DFT results

With r2SCAN+rVV10, we obtain for Cu2TiTe3 (Imm2) a volume of 26.2 Å³/atom. Experimentally, Cu2TiTe3 (C2/m) has a volume of 23.34 Å³/atom (diffraction). With r2SCAN+U, we obtain for monoclinic Mn2HF3 (C2/m) a volume of 12.7 Å³/atom. Calculations on (NO)(PF6) (Pa-3) with r2SCAN+rVV10 yield a volume of 11.5 Å³/atom. Calculations on rhombohedral InF (R3m) with optB86b-vdW yield a volume of 21.4 Å³/atom. Calculations on beta-domeykite (Cu3As) (P63cm) with r2SCAN yield a volume of 13.3 Å³/atom. In the lab, Cu3As (P-3c1) shows a volume of 13.48 Å³/atom (diffraction). Calculations on (OF2)(PF5) (C2/m) with r2SCAN+rVV10 yield a volume of 13.0 Å³/atom. With HSE06, we obtain for monoclinic K2Hf3O6(O2) (C2/m) a volume of 16.9 Å³/atom. Calculations on monoclinic Mo3Te2Se4 (C2/c) with r2SCAN+rVV10 yield a volume of 22.5 Å³/atom. Calculations on monoclinic K2NaAgAl4S8 (P21/c) with r2SCAN+rVV10 yield a volume of 22.5 Å³/atom. Calculations on tetragonal Rh13Ag3In14 (P4/mmm) with r2SCAN yield a volume of 16.8 Å³/atom. Calculations on tetragonal NbGeAs (P4/nmm) with r2SCAN yield a volume of 17.0 Å³/atom. With r2SCAN, we obtain for Gd2O3 (C2/m) a volume of 14.4 Å³/atom. In experiments on Gd2O3 (Ia-3), the volume is 15.70 Å³/atom (diffraction). With r2SCAN, we obtain for tetragonal PtSc6N4 (I4/mmm) a volume of 13.6 Å³/atom. With r2SCAN, we obtain for orthorhombic TmGa2Te3 (Immm) a volume of 28.8 Å³/atom. With r2SCAN, we obtain for Th3Si2Se (Immm) a volume of 27.4 Å³/atom. With HSE06, we obtain for tetragonal CuBe2BSe4 (I-42m) a volume of 17.0 Å³/atom. Calculations on triclinic Ag2Cd2GaAlTe3Se3 (P1) with r2SCAN yield a volume of 29.0 Å³/atom. With r2SCAN, we obtain for tetragonal FeSi2 (P4/mmm) a volume of 12.2 Å³/atom. When it is measured, the volume is 12.47 Å³/atom (diffraction). With r2SCAN, we obtain for hexagonal FeB (P-6m2) a volume of 8.0 Å³/atom. In the lab, FeB (Pnma) shows a volume of 8.23 Å³/atom (300 K, diffraction). With r2SCAN, we obtain for NaSc2Se3 (P-3m1) a volume of 22.0 Å³/atom. Calculations on orthorhombic Sr3Pb2Ti6SnO18 (Amm2) with r2SCAN yield a volume of 13.0 Å³/atom. Calculations on delafossite CuAlO2 (R-3m) with r2SCAN yield a volume of 9.9 Å³/atom. Experiment gives CuAlO2 (R-3m) a volume of 10.04 Å³/atom (diffraction). With r2SCAN, we obtain for hexagonal Lu3Sc2Ge3 (P63/mcm) a volume of 21.6 Å³/atom. Calculations on orthorhombic PbSn2Te3 (Cmc21) with r2SCAN+rVV10 yield a volume of 32.8 Å³/atom.